Calculated properties

CoAs$_{2}$ (cobalt diarsenide) in P2$_{1}$/c, (001) surface, 8.0 Å film by DFT (PBEsol) → work function φ 5.0 eV
4H-niobium(IV) selenide in P$\bar{6}$m2, nanosheet, 1 layer by DFT (r2SCAN) → work function φ 5.7 eV; vs expt.: NbSe2 (P63/mmc): work function = 5.9 eV
Al$_{3}$Ag(110) slab in P2/c, 14.3 Å film by DFT (PBE) → work function φ 4.2 eV
Co$_{3}$Ir$_{2}$(001) slab in Immm, 12.9 Å film by DFT (r2SCAN) (remark: doubtful) → work function φ 4.8 eV
half-Heusler FeTiSb(110) slab, 8.3 Å film by DFT (PBEsol) → work function φ 4.2 eV
β1-AlCu$_{3}$(110) slab in Fm$\bar{3}$m, 6.2 Å film by DFT (LDA) → work function φ 4.8 eV
CoCuAl2 in P4/mmm, (110) surface, 10.1 Å film by DFT (r2SCAN) (remark: doubtful) → work function φ 4.8 eV
CdNiPt$_{2}$(010) slab in C2/m, 8.3 Å film by DFT (LDA) → work function φ 5.0 eV
ordered FeGe$_{0.5}$Si$_{0.5}$(001) slab in P2$_{1}$, 13.8 Å film by DFT (PBE) → work function φ 4.5 eV
SnTaS$_{2}$Se$_{2}$ in P2/m, nanosheet, 2 layers by DFT (LDA) → work function φ 5.6 eV
SnHfS$_{2}$Se$_{2}$, nanosheet by DFT (PBEsol) (remark: doubtful) → work function φ 5.9 eV
CrSn2 in P6422, (0001) surface, 9.9 Å film by DFT (PBEsol) → work function φ 4.2 eV
SnSe (tin(II) selenide), (110) thin film, about 11 Å thick by hybrid DFT (HSE06) (remark: doubtful: the k-mesh, or the interpolation on it, may be too coarse) → work function φ 4.2 eV
Ta$_{3}$CN$_{2}$(010) slab in Amm2, 4.6 Å film by PW91 → work function φ 4.4 eV
GeBi2Te4, sheet, under +3% of biaxial strain in its plane by DFT (LDA) (remark: doubtful) → work function φ 5.0 eV
ZrHf$_{2}$Se$_{5}$Te, neutral point defect Te$_{\mathrm{Se}}$ (site 3 of 5) in a sheet, 27-atom cell by DFT (PBEsol) (remark: doubtful) → work function φ 5.0 eV
Ru$_{2}$SrAs$_{2}$(100) slab in I4/mmm, 8.3 Å film by r2SCAN+SOC → work function φ 4.0 eV
Cu$_{3}$Co(110) slab in P4/mmm, 7.0 Å film by DFT (PBEsol) → work function φ 4.6 eV
TiB (titanium monoboride) in Pnma, (001) surface, 9.1 Å film by DFT (r2SCAN) → work function φ 3.7 eV
Ni2PI in Cm, (010) surface, 5.6 Å film by DFT (LDA) → work function φ 5.0 eV
NbV, (100) film, about 8 Å thick, with W for the outermost V by DFT (PBE) (remark: doubtful) → work function φ 3.9 eV
L12 Ti$_{3}$Au(111) slab, 7.0 Å film by DFT (PBEsol) → work function φ 4.4 eV
ZnSiP$_{2}$ (zinc silicon diphosphide) in R3m, (11$\bar{2}$0) surface, 5.7 Å film by DFT (PBEsol) → work function φ 5.5 eV
ω-Zr in P6/mmm, (0001) surface, 5.2 Å film by DFT (PBEsol) → work function φ 3.8 eV; vs expt.: Zr (α, P63/mmc): work function = 4.05 eV